crystal & symmetry & system & experiment & method & remark & CBM effective mass [m_0] \\
\hline
CdZnIn₄O₈ & F4̄3m, No. 216 & - & - & PBEsol & - & 0.15 \\
wurtz-stannite Li₂CdSnS₄ & - & +3.6% (001) biaxial strain, out-of-plane dimension fixed & - & PBEsol & - & 0.25 \\
zinc-blende InP & F4̄3m, No. 216 & uniaxial strain ε = +0.75% along [110] & unstrained InP (zincblende, F-43m): electron mass 0.0765 m_e & LDA & - & 0.05 \\
HgZnPI & Pmm2, No. 25 & +1% (001) biaxial strain & - & LDA & - & 0.15 \\
LaSnAlTiO₆ & F4̄3m, No. 216 & [001] axis strained by -3.6%, remaining dimensions unchanged & - & PBE & - & 1.07 \\
KAsF₆ & R3̄, No. 148 & - & - & r²SCAN+rVV10 & - & 0.88 \\
Mg₄GeSiO₈ & P3m1, No. 156 & - & - & PBEsol & - & 0.41 \\
zinc-blende AlAs & F-43m & +1% biaxial strain in the (001) plane & unstrained AlAs (F-43m): electron mass 0.34 m_e (300 K, density-of-states, per valley) & PBEsol & doubtful: the result may have an error that comes from the set-up or the analysis & 0.33 \\
GeBi₃SbTe₇ & P3m1, No. 156 & - & - & LDA (VWN) & - & 0.10 \\
Ga₂AlN₃ & I4̄m2, No. 119 & - & - & r2SCAN & - & 0.22 \\
ordered Sn₀.₂₅Ge₀.₇₅Se & Pm, No. 6 & - & - & LAK & - & 0.24 \\
SrTiO3 & Amm2 & - & SrTiO3 (Pm-3m): electron mass 1.8 mₑ (roughly, a density-of-states mass, at light doping, below 9 K, from the electronic specific heat, on Nb-doped single crystals) & PBE & - & 0.66 \\
ZnSiN₂ & P3m1, No. 156 & - & - & PBEsol & - & 0.23 \\
GaB₅N₃Sb₃ & C2, No. 5 & P = 3 GPa & - & PBE+D3(BJ) & doubtful: the gap is so narrow that the bands may be inverted & 0.47 \\
Ba3HfTi2O9 & P4/mmm & at 15 GPa & - & WC & - & 0.58 \\
PtS2 & - & sheet, +4% biaxial strain in its plane & - & PBE+SOC & - & 0.42 \\
Sc₂O₂S & P6₃/mmc, No. 194 & uniaxial strain ε = +0.5% along [11̄00] & - & PBE & - & 0.80 \\
ordered AlAs₀.₇₅Sb₀.₂₅ & Cm, No. 8 & - & - & LDA & doubtful & 0.36 \\
ThO2 & Fm-3m & +2% biaxial strain in the (001) plane & - & PBEsol+D3(BJ)-ATM & doubtful & 1.41 \\
NaBiTi₂O₆ & P4mm, No. 99 & +1% (001) biaxial strain & - & LDA & doubtful & 0.78 \\
AgHgAsS₃ & Cc, No. 9 & -3% (001) biaxial strain & - & PBEsol & - & 0.81 \\
ordered Mg₀.₇₅Zn₀.₂₅S & P3m1, No. 156 & - & - & PBEsol & - & 0.23 \\
Li2CaGeO4 & I-42m & -1.5% biaxial strain in the (001) plane & - & PBEsol & - & 0.47 \\
GeZnO2 & P3m1 & - & - & r2SCAN & - & 0.34 \\